Computed values

DFT-r2SCAN gives monoclinic AlMg4Ir4B (C2/m) (remark: without LO-TO splitting) a highest phonon wavenumber at q = 0 (without LO–TO splitting) of 708 cm^-1.

TPSSh gives hexagonal CuBiO2 (P63/mmc) a calculated lowest direct band-gap energy E_dir of 2.222 eV.

DFT-PBEsol predicts that hexagonal AuMo4C2As (P-6m2) has a single-crystal elastic constant C33 of 339.5 GPa, a single-crystal elastic constant C44 of 63.67 GPa, a ν_VRH of 0.357, a longitudinal wave velocity of the polycrystalline aggregate of 5.606 km s⁻¹, a vt (polycrystal) of 2.645 km s⁻¹ and a Debye temperature from elastic constants of 373.1 K.

DFT-PBEsol gives Al4As3Sb (Pmm2) (+1% biaxial strain in the (001) plane) a calculated bandgap of 0.8 eV.

r2SCAN+SOC predicts that LaAuGa6 (P4/mmm) has a V/N of 20 Å^3/atom.

DFT-HSE06 predicts that orthorhombic Sn2WNb3 (Amm2) has a Debye temperature from elastic constants of 373.9 K.

DFT-PBEsol gives tetragonal Sn4CoMnCr6 (I4mm) (remark: doubtful) a calculated bandgap of 0.0 eV.

DFT-r2SCAN predicts that Pt3Au6ZnHg2 (Cmm2) has a formation enthalpy of 0.0 eV per atom.

HSE06+D3 predicts that alpha-O (under an applied pressure of 1.5 GPa) has a net magnetization of 1.0 μB per atom.

DFT-r2SCAN predicts that wurtzite ZnSe has a cell parameter a of 3.999 angstrom, a c-axis lattice parameter of 6.571 angstrom, a calculated density of 5.267 g cm⁻³, an avg. NN distance rNN of 2.453 angstrom, a minimum first-shell distance around Zn of 2.453 angstrom and a largest Zn–ligand distance in the first coordination shell of 2.458 angstrom. In experiments on it, a = 4.003, c = 6.54 Å (single crystal) and the density is 5.266 g/cm³ (wurtzite).

PET-OMat-S (machine-learned potential) predicts that tetragonal VTa2 (P4/nmm) (fixed Ta2Mo cell) has a lowest zone-centre optic mode frequency (negative when imaginary) of 43.59 cm^-1.

revM06 predicts that tetragonal GaHg2NaTe4 (I-42m) has a calculated lowest direct band-gap energy E_dir of 2.134 eV.

PET-OMat-S (machine-learned potential) gives trigonal Bi2Cs3Br9 ((0001)-plane biaxial strain: +3%) an E_strain of 3.459 meV/atom and a mean in-plane stress σ∥ (positive = tensile) of 0.389 GPa.

DFT-PBEsol predicts that hexagonal CuGdO2 (P63/mmc) (under an applied pressure of 4.5 GPa) has a V/N of 15 Å^3/atom.

DFT-PBEsol gives triclinic AlTlZnSe3Te (P1) a lowest zone-centre optic mode frequency (negative when imaginary) of 54.24 cm^-1.

DFT-HSE06 predicts that hexagonal Cu3As (P6322) has a lowest zone-centre optic mode frequency (negative when imaginary) of -72.33 cm^-1.